Simulation summary

crystal  space group  case  method  volume per atom [Å³/atom]  experiment
hexagonal PtTe  P6_3/mmc, #194  -  r²SCAN  22  volume = 19.93 Å³/atom (diffraction)
orthorhombic WVC2  Imm2, #44  -  PET-OMat-S (machine-learned potential)  10  -
rhombohedral HgSbAs  R3m, #160  -  GGA-PBEsol  26  -
CsTbS2  R-3m  -  PET-OMat-S (machine-learned potential)  30  -
tetragonal HfCo2SiGe  P4/mmm, #123  SL with (m, n) = (2, 2)  BEEF-vdW  14  -
tetragonal Bi2InAu2Ag  P-4m2, #115  -  PET-OMat-S (machine-learned potential)  26  -
In3AsSb2  F222  -  r²SCAN  26  -
Hf2HgN  P63/mmc  -  PET-OMAD-S (machine-learned potential)  16  -
hexagonal Ru3Ir3Nb2  P-6m2, #187  SL with (m, n) = (1, 1)  GGA-PBEsol  14  -
zircon-type ScPO4  I4_1/amd, #141  -  CHGNet 0.3.0 (machine-learned potential)  11  volume = 10.50 Å³/atom (diffraction)
monoclinic ordered Ag2In0.5Ga0.5  C2/m, #12  SL with (m, n) = (2, 2)  HSEsol  17  -
hexagonal AgYGe  P6_3/mmc, #194  -  PET-MAD-S 1.6 (machine-learned potential)  21  -